First-principles data

compound  symmetry  case  theory  remark  result  measured
Nb2TaTiN4  P3m1, trigonal  +1.5% biaxial strain in the (0001) plane  PBEsol  -  cell length a 2.990 Å; c-axis lattice parameter 10.74 Å  -
Mg8SiGe3  Pm-3m, cubic  -  LDA  -  compression modulus 59 GPa  -
Hf4Si3GeO16  P-43m, cubic  -  PBE  doubtful  direction-averaged hole mass m_h (harmonic mean) 2.198 m_e  -
HfO2(100) slab  P42/nmc, tetragonal  12.4 Å thin film  HSE06@PBE  -  computed minimum direct band gap 5.258 eV  bulk HfO2 (monoclinic, P21/c): smallest direct gap 5.61 eV (powder, 300 K, diffuse reflectance)
monoclinic WP2  -  -  optB86b-vdW  -  D(E) averaged from about 0.4 eV below to about 0.4 eV above E_F 0.324 states/eV per atom  -
δ-Pd2Al3  P-3m1  -  r2SCAN  -  D(E) averaged from about 0.4 eV below to about 0.4 eV above E_F 0.225 states/eV per atom  -
CoLiAs(100) slab  P4/nmm, tetragonal  9.4 Å thin film  PBE  -  ⟨d_NN⟩ 2.415 Å; film thickness (nucleus to nucleus) 7.907 Å; separation of the closest pair of atoms 2.247 Å  -
MgGeAs2(010) slab  Pna21, orthorhombic  12.6 Å thin film  SCAN  -  electron affinity χ 4.16 eV  -
AlTi2Ru3  P-3m1, trigonal  -  PBEsol  -  D(E) averaged from about 0.4 eV below to about 0.4 eV above E_F 0.458 states/eV per atom; orientationally averaged unscreened plasma frequency 4.089 eV; intraband plasma frequency ω_p (E ∥ ab) 3.906 eV; c-axis Drude plasma frequency 4.433 eV; ρ × λ (directional average) 13.94 10⁻¹⁶ Ω m²; basal-plane resistivity scaling figure of merit (ρ_0λ) 15.66 10⁻¹⁶ Ω m²  -
Al2InScO6  R3, rhombohedral  neutral In-on-Al antisite defect (site 2 of 2), 40 atoms/cell  PBEsol  -  avg. 1NN radial relaxation around the defect (+ outward, − inward) 0.161 Å; largest displacement of a host atom 0.207 Å  -
BaMnAu2  P4/mmm  -  MACE-MPA-0 (machine-learned potential)  -  E_f -0.23 eV per atom  -
B1 TiC  -  -  PBE  -  D(E) averaged from about 0.4 eV below to about 0.4 eV above E_F 0.158 states/eV per atom  -
ZrSiC2  R3m  -  PBEsol  -  computed minimum direct band gap 0.973 eV  -
Ga3AlAs4(010) slab  Cm, monoclinic  6.0 Å thin film  PBEsol  -  computed minimum direct band gap 0.882 eV  Ga0.75Al0.25As (alloy, F-43m): band gap 1.81 eV (film, 300 K, direct, reflectivity)
HfSiO4  F-43m  neutral Si-on-Hf antisite, 24-atom cell  PBEsol  -  computed largest E_g near the Fermi energy 4.418 eV; computed HOMO-LUMO energy gap ΔE_HL 4.418 eV  undoped HfSiO4 (amorphous): band gap 6.0 eV
NbVC2  P-6m2, hexagonal  neutral Nb-site vacancy, 36 atoms/cell  PBEsol  -  D(E) averaged from about 0.4 eV below to about 0.4 eV above E_F 0.679 states/eV per atom  -
Ge4NF4Cl  Cm  sheet, 2 layers  LDA  -  computed energy gap 1.57 eV  -
WSSe  Cm, monoclinic  two-dimensional crystal, 2 monolayers  r2SCAN+D3(BJ)  -  cleaving energy 0.47 J/m2  -
CsNaF2  R-3m  -  PET-MAD-S 1.6+D3(BJ) (machine-learned potential)  -  lowest zone-center optical phonon frequency (negative if imaginary) 86.18 cm⁻¹  -
Ti2ZrHfO8  P1, triclinic  -  r2SCAN  -  computed energy gap 2.96 eV  -
ZnMgSe2(11-20) slab  R3m, rhombohedral  6.2 Å thin film  HSE06@PBE  -  computed energy gap 3.15 eV  -
Li4PdCdIn2  R3m  Au substituting for Cd, 1 in 4  PBE  -  ΔE_sub -0.77 eV  -
β-InSe  -  two-dimensional crystal, 2 monolayers  PBE+D3(BJ)  -  ⟨d_NN⟩ 2.662 Å; geometric thickness (center to center of the outermost atoms) 13.78 Å; mean layer spacing 8.392 Å  -
AlNiCoRu  F-43m, cubic  neutral Al-on-Ni antisite defect, 32 atoms/cell  PBEsol  -  avg. 1NN radial relaxation around the defect (+ outward, − inward) 0.020 Å; largest displacement of a host atom 0.029 Å  -
AlAu2Mn  Fm-3m, cubic  -  PET-OMat-S (machine-learned potential)  -  average volume per atom 16.2 A^3/atom  -
AlGaO3(0001) slab  R-3, rhombohedral  17.9 Å thin film  PBE0@PBE  -  valence band maximum below the vacuum level 8.22 eV  -
Ru2ThGe2  I4/mmm, tetragonal  -  PBEsol  -  average volume per atom 17.8 A^3/atom  -
GeSb2SeTe3  -  As-for-Te substitution (next to 3 Sb) in a sheet, 1/12 substitution  PBEsol  doubtful  WF 4.95 eV  -
Cd3HgZnSe5  Cm  -  PET-OMat-S (machine-learned potential)  -  E_f -0.54 eV per atom  -
Al2SbP  R3m  (11-20) surface, 6.2 Å film  PBE  doubtful: it includes the strain energy of another functional's geometry  surface energy per unit area 0.64 J/m2  -
Zn4MgS3O2  Imm2, orthorhombic  -  PBEsol  -  E_f -1.19 eV per atom  -
MoPt2-type VPt2  Immm  -  PET-OMAD-S (machine-learned potential)  -  E_f -0.57 eV per atom  formation enthalpy -111.6 kJ/mol, or -0.3856 eV/atom (direct synthesis calorimetry at 1473 K)